{"compound": "CoAsO4", "space_group": "C2/m", "system": "+2.4% (100) biaxial strain", "method": "r2SCAN+D3(BJ)", "lowest optical phonon at the zone centre (negative if imaginary) [cm⁻¹]": 225.5}
{"compound": "hafnium germanate", "space_group": "Cmmm", "system": "5 GPa", "method": "DFT-HSE06", "calculated band gap [eV]": 3.50}
{"compound": "AuMgCuZn", "space_group": "F-43m", "method": "DFT-PBEsol", "energy of formation [eV/atom]": -0.23}
{"compound": "La2InGa3Al4", "space_group": "Amm2", "method": "rMS-RPBEl", "energy of formation [eV/atom]": -0.45}
{"compound": "Sr4Se3Te", "space_group": "I4/mmm", "system": "at the lattice parameters of Ba4Se3Te", "method": "DFT-r2SCAN", "static permittivity": 21.4}
{"compound": "BaInGe", "space_group": "C2/m", "method": "r2SCAN+D3(BJ)", "calculated band gap [eV]": 0.00}
{"compound": "SrAgPtSi2", "space_group": "I-4m2", "method": "DFT-r2SCAN", "resistivity from phonons at 300 K (in the basal plane) [μΩ cm]": 27.35, "resistivity from phonons at 300 K (along c) [μΩ cm]": 17.37, "electron-phonon coupling constant λ": 0.533, "electrons' mean free path at 300 K [nm]": 6.357}
{"compound": "W3Mo", "space_group": "P4/nmm", "method": "DFT-PBEsol", "volume [Å³/atom]": 15.6}
{"compound": "A15 V3Au", "method": "DFT-HSE06", "energy of formation [eV/atom]": -0.04}
{"compound": "RbMg4PAs2", "space_group": "P4/mmm", "method": "optPBE-vdW", "remark": "doubtful", "mean electron mass [m_e]": 0.39}
{"compound": "LaSc2Al3N6", "space_group": "P3m1", "method": "DFT (LDA)", "volume [Å³/atom]": 10.3}
{"compound": "SrPtGa3", "space_group": "I4mm", "system": "5 GPa", "method": "rev-vdW-DF2", "density of states within about 0.2 eV of the Fermi level [states/eV per atom]": 0.406}
{"compound": "K2SeS", "space_group": "P63mc", "system": "+3% biaxial strain in the (0001) plane", "method": "DFT-PBEsol", "remark": "doubtful", "static permittivity": 8.1}
{"compound": "CsGaSe2", "space_group": "C2/c", "system": "0.5 GPa", "method": "DFT-r2SCAN", "calculated smallest direct gap [eV]": 3.136}
{"compound": "strontium aluminate", "space_group": "P21/m", "experimental value": "SrAl2O4 (P21): formation enthalpy = -2325 kJ/mol (298 K, Barin's thermochemical tables)", "method": "MS1", "energy of formation [eV/atom]": -3.14}
{"compound": "SrZnCdF6", "space_group": "P312", "system": "+2% (0001) biaxial strain", "method": "DFT (LDA)", "energy relative to the unstrained cell [meV/atom]": 2.800, "mean in-plane stress, positive in tension [GPa]": 1.593}